Computed values

Crystal & Space group & System & lab value & Theory & Cell volume per atom [A^3/atom] \\
\hline
Ti₂S₃Te & P3m1 & - & - & PBE+D3(BJ) & 20.0 \\
wurtzite AlP & P63mc & - & - & PET-MAD-S 1.6 (machine-learned potential) & 20.6 \\
GaAlSb2 & R3m & - & - & PET-OMAD-S+D3(BJ) (machine-learned potential) & 27.9 \\
ScYAl₂O₆ & P3̄m1 & -2% biaxial strain in the (0001) plane & - & PET-OMat-S (machine-learned potential) & 11.1 \\
KNaGeAs₂ & Ima2 & -1.5% biaxial strain in the (001) plane & - & PBE & 28.7 \\
C15b Be₅Au & - & - & volume 9.44 Å³/atom (diffraction) & CHGNet 0.3.0 (machine-learned potential) & 9.6 \\
Rb₂PbPBr & Cmmm & - & - & PET-OMAD-S (machine-learned potential) & 37.4 \\
CaMn2SbBi & P3m1 & - & - & LDA & 23.4 \\
WC-type TaC & P-6m2 & - & TaC (Fm-3m): volume 11.04 Å³/atom (diffraction) & PET-MAD-S 1.6 (machine-learned potential) & 11.6 \\
Pd₂SnGe & Pmn2₁ & - & - & r2SCAN & 17.8 \\
Zn₂STe & P4̄m2 & -2.25% biaxial strain in the (110) plane & - & PBE & 24.1 \\
SbTaC₂ & P3m1 & - & - & LDA & 16.8 \\
TiMoTe₄ & P6̄m2 & -1.2% biaxial strain in the (0001) plane & - & rVV10 & 27.2 \\
TiTa2NbRu4 & Cmmm & - & - & PET-OMAD-S (machine-learned potential) & 15.1 \\
TaMoS₂Se₂ & P6̄m2 & - & - & rev-vdW-DF2 & 19.9 \\
Cs5SrCaP3 & I-4m2 & - & - & PET-OMat-S+D3(BJ) (machine-learned potential) & 37.6 \\